Simulation summary

Q: What does PET-OMAD-S (machine-learned potential) give for orthorhombic Pt2GaSb (Pmn21) ((001)-plane biaxial strain: +2.4%)?
A: The volume per atom is 18 Å³/atom.

Task: estimate the PBE result for orthorhombic YGa2N3 (Immm).
Answer: volume per atom 12 Å³/atom

Q: What does rev-vdW-DF2 give for trigonal Si2CGe (P3m1)?
A: The volume per atom is 16 Å³/atom.

Task: estimate the PBEsol result for hexagonal Na3Cl2Br (P-6m2) ((0001)-plane biaxial strain: -3%).
Answer: volume per atom 22 Å³/atom

As measured, Ga (Cmcm) has a volume of 18.63 Å³/atom (220 K, diffraction).
Q: What does r²SCAN give for body-centered tetragonal Ga?
A: The volume per atom is 18 Å³/atom.

As measured, unstrained SrTiO3 (Pm-3m) has a volume of 11.91 Å³/atom (diffraction).
Task: estimate the PBEsol result for cubic SrTiO3 (Pm-3m) (+0.8% biaxial strain in the (110) plane).
Answer: volume per atom 12 Å³/atom

Task: estimate the PBEsol result for Y5InN6 (P2/m).
Answer: volume per atom 14 Å³/atom

In the lab, NiZn (Pm-3m) shows a volume of 12.30 Å³/atom (diffraction).
Task: estimate the LAK result for NiZn (R-3m).
Answer: volume per atom 12 Å³/atom

Task: estimate the PBE result for rhombohedral Ga5As3Sb2 (R3m) ((0001)-plane biaxial strain: +0.5%).
Answer: volume per atom 26 Å³/atom

Measurements on Al2O3 (R-3c) find a volume of 8.50 Å³/atom (diffraction).
Q: What does PBEsol give for Al2O3 (R3m)?
A: The volume per atom is 9 Å³/atom.

Q: What does PBE give for monoclinic Zr2PtNiSi4 (Pm) ((001)-plane biaxial strain: -2%)?
A: The volume per atom is 15 Å³/atom.

In experiments on LuSe (Fm-3m), the volume is 21.67 Å³/atom (diffraction).
Task: estimate the PBEsol result for cubic LuSe (F-43m).
Answer: volume per atom 29 Å³/atom

When Nb3Ga2 (P4/mbm) is measured, the volume is 16.77 Å³/atom (diffraction).
Task: estimate the PET-MAD-S 1.6 (machine-learned potential) result for Nb3Ga2 (P4/mbm).
Answer: volume per atom 17 Å³/atom

Task: estimate the LDA result for tetragonal CuSbBiS (P4/nmm) (P = 3 GPa).
Answer: volume per atom 21 Å³/atom

Experiment gives unstrained Fe3Pt (Pm-3m) a volume of 12.97 Å³/atom (diffraction).
Q: What does PBEsol give for L12 Fe3Pt ((001)-plane biaxial strain: +2.4%)?
A: The volume per atom is 13 Å³/atom.

Q: What does MACE-MPA-0 (machine-learned potential) give for HfGeN2 (P4/nmm)?
A: The volume per atom is 13 Å³/atom.

Task: estimate the MACE-MPA-0 (machine-learned potential) result for orthorhombic Co5Pd3Si2Ge2 (Pmm2) (P = 4.5 GPa).
Answer: volume per atom 12 Å³/atom

Task: estimate the PET-MAD-S 1.6 (machine-learned potential) result for tetragonal Nb8Ni2SnSi (P422) ((110)-plane biaxial strain: +2.25%).
Answer: volume per atom 17 Å³/atom

Q: What does PBEsol give for AgInCuSn (Pm) (-1% uniaxial strain along [001])?
A: The volume per atom is 19 Å³/atom.

Q: What does PBEsol give for Sn2GePb5 (Pmm2) (+1% biaxial strain in the (001) plane)?
A: The volume per atom is 37 Å³/atom.

Task: estimate the PBEsol result for orthorhombic Ti5NiBSi2 (Amm2) ((001)-plane biaxial strain: -1%).
Answer: volume per atom 13 Å³/atom

In the lab, CsPbBr3 (Pm-3m) shows a volume of 40.45 Å³/atom (diffraction).
Task: estimate the MACE-MPA-0 (machine-learned potential) result for cubic perovskite CsPbBr3.
Answer: volume per atom 43 Å³/atom

Q: What does PBEsol give for hexagonal Lu2GaScS6 (P-6m2)?
A: The volume per atom is 22 Å³/atom.

Q: What does PBE give for monoclinic HfZr2N3 (P2/m)?
A: The volume per atom is 12 Å³/atom.